1. 4H-ZnS (P63mc), -2% uniaxial strain along [11-20]: DFT (r2SCAN) lattice constant a 3.812 Å, lattice constant c 12.51 Å, density 4.169 g/cm³, mean distance to the nearest neighbour 2.324 Å, shortest distance from Zn to its first shell of neighbours 2.323 Å, longest distance from Zn to its first shell of neighbours 2.335 Å [lab value: unstrained ZnS (4H, P63mc): a = 3.814, c = 12.46 Å; unstrained ZnS (wurtzite, P63mc): density 4.1 g/cm³ (synthetic)]
2. HfZr3SeTe7 (Pm): r2SCAN+D3(BJ) lattice constant a 6.841 Å, lattice constant b 3.959 Å, lattice constant c 13.41 Å, density 6.513 g/cm³, mean distance to the nearest neighbour 2.838 Å, β of the conventional cell 90.15 °
3. BaHfAs2O8 (C2/m): DFT (r2SCAN) lattice constant a 8.607 Å, lattice constant b 5.567 Å, lattice constant c 7.973 Å, density 5.171 g/cm³, mean distance to the nearest neighbour 1.800 Å, β of the conventional cell 93.60 °
4. Mo4ZnGaC2 (P-6m2): DFT (r2SCAN) lattice constant a 3.040 Å, lattice constant c 13.19 Å, density 8.545 g/cm³, mean distance to the nearest neighbour 2.268 Å
5. ZnSiN2 (I-42d), at 4.5 GPa: DFT (r2SCAN) lattice constant a 4.415 Å, lattice constant c 8.247 Å, density 5.020 g/cm³, mean distance to the nearest neighbour 1.809 Å, shortest distance from Si to its first shell of neighbours 1.737 Å, longest distance from Si to its first shell of neighbours 1.737 Å
6. BeZnTe2 (P-4m2), +1.6% uniaxial strain along [110]: DFT (r2SCAN) lattice constant a 4.176 Å, lattice constant c 5.894 Å, density 5.325 g/cm³, mean distance to the nearest neighbour 2.523 Å, shortest distance from Te to its first shell of neighbours 2.489 Å, longest distance from Te to its first shell of neighbours 2.626 Å
7. AgCuTl2S4 (I-42m), +2.4% isotropic strain within the (001) plane: DFT (r2SCAN) lattice constant a 5.962 Å, lattice constant c 10.87 Å, density 6.089 g/cm³, mean distance to the nearest neighbour 2.402 Å, shortest distance from Tl to its first shell of neighbours 2.602 Å, longest distance from Tl to its first shell of neighbours 2.602 Å
8. 3R-MoSe2, under uniaxial strain of -2% in the [11-20] direction: HSE06+D3 lattice constant a 3.260 Å, lattice constant c 19.71 Å, density 7.061 g/cm³, mean distance to the nearest neighbour 2.495 Å, shortest distance from Se to its first shell of neighbours 2.495 Å, longest distance from Se to its first shell of neighbours 2.512 Å [lab value: unstrained MoSe2 (2H, P63/mmc): density 6.9 g/cm³; unstrained MoSe2 (3R, R3m): a = 3.292, c = 19.392 Å]
9. InAl3P2Sb2 (Cmm2): hybrid DFT (HSE06) lattice constant a 8.321 Å, lattice constant b 8.382 Å, lattice constant c 5.928 Å, density 4.027 g/cm³, mean distance to the nearest neighbour 2.500 Å, mean distance from Sb to its 4 nearest neighbours 2.657 Å
10. MgZnTe2 (Pmc21), +1.2% isotropic strain within the (100) plane: DFT (r2SCAN) lattice constant a 4.384 Å, lattice constant b 7.819 Å, lattice constant c 7.381 Å, density 4.526 g/cm³, mean distance to the nearest neighbour 2.700 Å, shortest distance from Mg to its first shell of neighbours 2.788 Å
11. Pb2CdS3 (P-3m1): DFT (r2SCAN) lattice constant a 4.098 Å, lattice constant c 10.06 Å, density 7.071 g/cm³, mean distance to the nearest neighbour 2.867 Å
12. FePt2Ni (P4/mmm): DFT (r2SCAN) lattice constant a 3.855 Å, lattice constant c 3.641 Å, density 15.49 g/cm³, mean distance to the nearest neighbour 2.651 Å, shortest distance from Ni to its first shell of neighbours 2.651 Å, longest distance from Ni to its first shell of neighbours 2.726 Å [lab value: a = 3.871, c = 3.635 Å (ferronickelplatinum), density 15.39 g/cm³ (ferronickelplatinum, calculated from X-ray cell)]
13. CoPt8 (I4/mmm), at 5 GPa: DFT (r2SCAN) lattice constant a 8.255 Å, lattice constant c 3.875 Å, density 20.37 g/cm³, mean distance to the nearest neighbour 2.701 Å, shortest distance from Co to its first shell of neighbours 2.711 Å, longest distance from Co to its first shell of neighbours 2.716 Å
14. SiGe (Fmmm), at 3 GPa: DFT (r2SCAN) lattice constant a 3.877 Å, lattice constant b 9.363 Å, lattice constant c 9.595 Å, density 3.841 g/cm³, mean distance to the nearest neighbour 2.361 Å, shortest distance from Ge to its first shell of neighbours 2.396 Å
15. PbSi3CGe3 (R3m): DFT (r2SCAN) lattice constant a 3.879 Å, lattice constant c 37.98 Å, density 5.247 g/cm³, mean distance to the nearest neighbour 2.255 Å
16. TiRh2Ge2 (I4/mmm), +3% biaxial strain in the (001) plane: DFT (r2SCAN) lattice constant a 4.065 Å, lattice constant c 9.935 Å, density 8.070 g/cm³, mean distance to the nearest neighbour 2.530 Å, shortest distance from Ti to its first shell of neighbours 3.106 Å, longest distance from Ti to its first shell of neighbours 3.209 Å
17. beta1-Cu3Al (Fm-3m), under uniaxial strain of -0.75% in the [111] direction: DFT (r2SCAN) lattice constant a 5.773 Å, density 7.513 g/cm³, mean distance to the nearest neighbour 2.485 Å, shortest distance from Cu to its first shell of neighbours 2.485 Å, longest distance from Cu to its first shell of neighbours 2.505 Å, mean transverse strain 0.137 % [lab value: unstrained Cu3Al (β1, Fm-3m): a = 5.84 Å (unstable phase, about 300 C)]
18. SrZnC2N4 (Cmcm): DFT (r2SCAN) lattice constant a 3.601 Å, lattice constant b 19.97 Å, lattice constant c 6.366 Å, density 3.381 g/cm³, mean distance to the nearest neighbour 1.484 Å, mean distance from Zn to its 4 nearest neighbours 2.014 Å
19. LaScNi2 (Amm2): DFT (r2SCAN) lattice constant a 4.317 Å, lattice constant b 3.589 Å, lattice constant c 9.989 Å, density 6.463 g/cm³, mean distance to the nearest neighbour 2.644 Å
20. Sn2Si3 (Imm2), at 3 GPa: DFT (r2SCAN) lattice constant a 4.083 Å, lattice constant b 4.122 Å, lattice constant c 29.19 Å, density 4.349 g/cm³, mean distance to the nearest neighbour 2.483 Å, shortest distance from Si to its first shell of neighbours 2.390 Å
21. ZnBeSe2 (I-42d): DFT (r2SCAN) lattice constant a 5.434 Å, lattice constant c 10.71 Å, density 4.880 g/cm³, mean distance to the nearest neighbour 2.296 Å, shortest distance from Zn to its first shell of neighbours 2.444 Å, longest distance from Zn to its first shell of neighbours 2.444 Å
22. HfRuIrAl (F-43m): DFT (r2SCAN) lattice constant a 6.242 Å, density 13.62 g/cm³, mean distance to the nearest neighbour 2.703 Å, shortest distance from Al to its first shell of neighbours 2.703 Å, longest distance from Al to its first shell of neighbours 2.703 Å
23. MgZn3O4 (P-43m), at 2 GPa: DFT (r2SCAN) lattice constant a 4.539 Å, density 5.052 g/cm³, mean distance to the nearest neighbour 1.958 Å, shortest distance from O to its first shell of neighbours 1.951 Å, longest distance from O to its first shell of neighbours 1.970 Å, change in volume -1.324 %
24. Ga4NP2As (I-42m): DFT (r2SCAN) lattice constant a 5.281 Å, lattice constant c 10.39 Å, density 4.925 g/cm³, mean distance to the nearest neighbour 2.143 Å, mean distance from P to its 4 nearest neighbours 2.343 Å
25. Sr2TeI2 (R-3m): r2SCAN+rVV10 lattice constant a 4.727 Å, lattice constant c 32.46 Å, density 4.415 g/cm³, mean distance to the nearest neighbour 3.288 Å
26. Ba2LaNbO6 (C2/m), under uniaxial strain of -1% in the [010] direction: DFT (r2SCAN) lattice constant a 10.54 Å, lattice constant b 6.031 Å, lattice constant c 6.197 Å, density 6.207 g/cm³, mean distance to the nearest neighbour 2.181 Å, shortest distance from Nb to its first shell of neighbours 2.001 Å
27. InGaAl4N6 (Cm): DFT (r2SCAN) lattice constant a 11.71 Å, lattice constant b 3.180 Å, lattice constant c 7.570 Å, density 4.591 g/cm³, mean distance to the nearest neighbour 1.910 Å, β of the conventional cell 104.8 °
28. ZnIn2TiO6 (R3): DFT (r2SCAN) lattice constant a 5.313 Å, lattice constant c 14.19 Å, density 6.302 g/cm³, mean distance to the nearest neighbour 1.968 Å, mean distance from In to its 6 nearest neighbours 2.178 Å
29. CsYTe2 (R3m): DFT (r2SCAN) lattice constant a 4.528 Å, lattice constant c 26.99 Å, density 4.957 g/cm³, mean distance to the nearest neighbour 3.289 Å
30. CdZn4S3Te2 (R3m), at 1 GPa: hybrid DFT (HSE06) lattice constant a 4.083 Å, lattice constant c 50.18 Å, density 4.987 g/cm³, mean distance to the nearest neighbour 2.410 Å, shortest distance from Te to its first shell of neighbours 2.576 Å, longest distance from Te to its first shell of neighbours 2.800 Å
31. LaAgF4 (P4/mmm): hybrid DFT (HSE06) lattice constant a 4.073 Å, lattice constant c 5.890 Å, density 5.484 g/cm³, mean distance to the nearest neighbour 2.459 Å
32. alpha-AgGaO2 (R-3m): DFT (r2SCAN) lattice constant a 2.991 Å, lattice constant c 18.63 Å, density 7.232 g/cm³, mean distance to the nearest neighbour 2.024 Å, shortest distance from Ga to its first shell of neighbours 1.998 Å, longest distance from Ga to its first shell of neighbours 1.998 Å [lab value: a = 2.989, c = 18.523 Å (3-layer polytype, powder XRD)]